First-principles data

orthorhombic NbW$_3$ [No. 71]
functional: HSE06
calculated bandgap energy: 0.00 eV

cubic Ba$_2$FeTaO$_6$ [No. 225]
functional: BLYP
remark: not the ground state
calculated bandgap energy: 0.20 eV

tetragonal TaSb$_2$ [No. 139], on the lattice of HfSb2
functional: MS1
calculated bandgap energy: 0.00 eV
experiment: unstrained TaSb2 (C2/m): band gap 0 eV (a metal, no gap)

NbMo2Al [Ama2], on the lattice of WMo2Al
functional: WC
calculated bandgap energy: 0.00 eV